First-principles data

At the DFT (LDA) level, TmCd (Pm-3m) (on the lattice of TmZn) (remark: doubtful) shows an electronic DOS in a window of about ±0.2 eV centered on the Fermi energy of 4.812 states/eV per atom.

According to DFT (LDA), InGaN2 (P3m1) (+2.4% shear strain between [0001] and [1-100]) has a harmonic average of the effective mass of holes over crystal directions of 0.196 m_0, a ΔE vs. the undeformed cell of 1.484 meV/atom and a stress in shear of 1.498 GPa.

According to DFT-PBEsol, B2 RuAl has a ħω_p (directional average) of 7.839 eV, a ρ<sub>0λ</sub> averaged over transport directions of 5.593 10⁻¹⁶ Ω m², a Poisson's ratio (Voigt–Reuss–Hill average) of 0.276, a polycrystalline longitudinal elastic wave velocity v<sub>l</sub> of 6.830 km s⁻¹, a transverse sound velocity v<sub>t</sub> of the polycrystalline aggregate of 3.801 km s⁻¹ and a θ<sub>D</sub>^el of 533.5 K. Experiment gives RuAl (Pm-3m) a Poisson's ratio of 0.28 (polycrystal, experimental column of Table 8).

At the SevenNet-l3i5 (machine-learned potential) level, HfZrNbN<sub>3</sub> (I4mm, No. 107) (+1.6% biaxial strain in the (001) plane, other dimensions held) shows a ΔE vs. the undeformed cell of 11.98 meV/atom and a direction-averaged in-plane stress σ<sub>ip</sub> (positive for tension) of 9.863 GPa.

According to HSE06@PBE, zinc blende AgBr (+0.5% biaxial strain in the (001) plane) has a calculated E<sub>g</sub> (direct) of 2.403 eV. Experiment gives unstrained AgBr (phase not stated) a smallest direct gap of 4.44 eV (4.2 K, exciton peak plus binding energy, optical absorption).

According to DFT-PBEsol, γ-TaNO (-1.5% uniaxial strain along [010], other dimensions held) has a harmonic average of the effective mass of holes over crystal directions of 1.007 m_0, a ΔE vs. the undeformed cell of 4.130 meV/atom and a uniaxial normal stress (compression negative) of -6.249 GPa.

According to PBE0@PBE, NaNbO<sub>3</sub> (Pna2<sub>1</sub>, No. 33) (+1.5% biaxial strain in the (001) plane) has a calculated band gap of 5.26 eV. Experimentally, unstrained NaNbO3 (Pbcm) has a band gap of 3.4 eV (photoconductivity).

At the PET-OMAD-S (machine-learned potential) level, WMoCSi (Pmm2) (+1% biaxial strain in the (100) plane, other dimensions held) shows a ΔE vs. the undeformed cell of 3.869 meV/atom and a direction-averaged in-plane stress σ<sub>ip</sub> (positive for tension) of 4.650 GPa.

According to DFT-r2SCAN, a two-dimensional (2D) nanosheet of PtTe<sub>2</sub> has an ionization energy of 4.92 eV.

According to PBEsol+U, CoZnTe<sub>2</sub> (P-4m2, No. 115) (+3% biaxial strain in the (001) plane, other dimensions held) has a net magnetization of 0.00 Bohr magnetons per atom.

At the MS2 level, PdPtSbBi (P3m1, No. 156) (+5.4% shear strain between [11-20] and [0001]) shows an electronic DOS in a window of about ±0.2 eV centered on the Fermi energy of 0.547 states/eV per atom and a mean carrier speed at the Fermi energy of 6.949 10⁵ m/s.

At the rev-vdW-DF2 level, Hg7S2Se5 (R3m) shows a formation energy per atom of -0.16 eV atom⁻¹.

At the AM05 level, defect chalcopyrite ZnGa2S4 (I-4) (+2% biaxial strain in the (001) plane) shows a calculated band gap of 2.27 eV.

At the DFT-PBEsol level, ordered AlP<sub>0.5</sub>As<sub>0.5</sub> (R3m, No. 160) (-0.5% biaxial strain in the (0001) plane) (remark: without LO-TO splitting) shows an ω<sub>max</sub>(Γ) of 418 cm^-1.

At the LAK level, CuO (P4<sub>2</sub>/mmc, No. 131) (-1.2% uniaxial strain along [001]) shows an electronic DOS in a window of about ±0.2 eV centered on the Fermi energy of 0.533 states/eV per atom, a mean carrier speed at the Fermi energy of 3.059 10⁵ m/s, a ΔE vs. the undeformed cell of 1.378 meV/atom and a uniaxial normal stress (compression negative) of -3.130 GPa.

According to vdW-DF-C09, 2H-WSe<sub>2</sub> (-1.2% biaxial strain in the (0001) plane) has a calculated E<sub>g</sub> (direct) of 1.727 eV. Experiment gives WSe2 (P63/mmc) a smallest direct gap of 1.69 eV (as the energy of the A exciton, extrapolated to 0 K, by reflectance contrast spectroscopy, on a flake 20 nm thick).

According to DFT-PBE, ordered W<sub>0.5</sub>Mo<sub>0.5</sub>O<sub>3</sub> (Amm2, No. 38) (at 1.5 GPa) has a lattice constant a of 7.439 Å, a lattice parameter b of 5.529 Å, a length of lattice vector c of 5.564 Å, a mass per unit volume of 5.454 g/cm^3, a ⟨d<sub>NN</sub>⟩ of 1.799 Å and a smallest first-neighbour distance of oxygen of 1.740 Å.

At the DFT-r2SCAN level, Au2ZnSiS4 (I-42m) (at 4 GPa) shows a harmonic average of the effective mass of holes over crystal directions of 0.362 m_0.

At the DFT-PBE level, HfZr2Al (Fm-3m) shows a mass per unit volume of 7.716 g/cm^3, a ⟨d<sub>NN</sub>⟩ of 3.004 Å, a lattice constant a of 6.938 Å and a ⟨d<sub>NN</sub>⟩ (Al site, 8-fold coordination) of 3.004 Å.

At the SevenNet-l3i5+D3(BJ) (machine-learned potential) level, InGaY<sub>2</sub>N<sub>4</sub> (P-42m, No. 111) shows an elastic constant C<sub>44</sub> of 38.88 GPa.

According to DFT (LDA), rhombohedral Al2GaInO6 (R3) has a formation energy per atom of -2.64 eV atom⁻¹.

According to DFT-r2SCAN, Ge<sub>2</sub>Ga<sub>2</sub>Te<sub>5</sub> (P-3m1, No. 164) (remark: doubtful: it includes the strain energy of another functional's geometry) has a formation energy per atom of -0.10 eV atom⁻¹.

At the SevenNet-0 (machine-learned potential) level, CdZn<sub>2</sub>Ga<sub>2</sub>O<sub>6</sub> (R3m, No. 160) shows an elastic constant C<sub>44</sub> of 30.85 GPa.

At the GFN1-xTB (tight binding) level, Pb<sub>4</sub>SSe<sub>2</sub>Te (R3m, No. 160) shows a lowest zone-center optical phonon frequency (negative if imaginary) of 35.82 cm^-1.

According to GW (G₀W₀@PBE), rock salt RbF (Fm-3m, No. 225) has a calculated band gap of 8.76 eV. Measurements on RbF (Fm-3m) find a band gap of 10.3 eV (NaCl structure).

According to DFT-PBEsol, Co<sub>2</sub>RhPt (P3m1, No. 156) has a net magnetization of 1.06 Bohr magnetons per atom.

According to GLLB-SC, ordered Hf<sub>0.5</sub>Zr<sub>0.5</sub>O<sub>2</sub> (P2<sub>1</sub>, No. 4) has a calculated E<sub>g</sub> (direct) of 6.752 eV.

According to DFT (LDA), ordered AlP<sub>0.5</sub>Sb<sub>0.5</sub> (R-3m, No. 166) has a N(E<sub>F</sub>) of 0.356 states/eV per atom.

According to MACE-MPA-0 (machine-learned potential), ordered Sn<sub>0.5</sub>Ge<sub>0.5</sub>O<sub>2</sub> (P-42<sub>1</sub>m, No. 113) has a cell volume per atom of 11.1 Å³ per atom.

According to rSCAN, elpasolite Cs<sub>2</sub>LiLuCl<sub>6</sub> has a calculated band gap of 5.89 eV.

According to MS2, Pb<sub>2</sub>MoO<sub>5</sub> (C2/m, No. 12) has a calculated E<sub>g</sub> (direct) of 3.046 eV.

At the DFT-r2SCAN level, CsNiCl<sub>3</sub> (P6<sub>3</sub>/mmc, No. 194) (+2.4% uniaxial strain along [0001], other dimensions held) shows a ⟨d<sub>NN</sub>⟩ of 2.658 Å, a smallest first-neighbour distance of chlorine of 2.419 Å and a longest Cl bond length in the first coordination shell of 2.419 Å.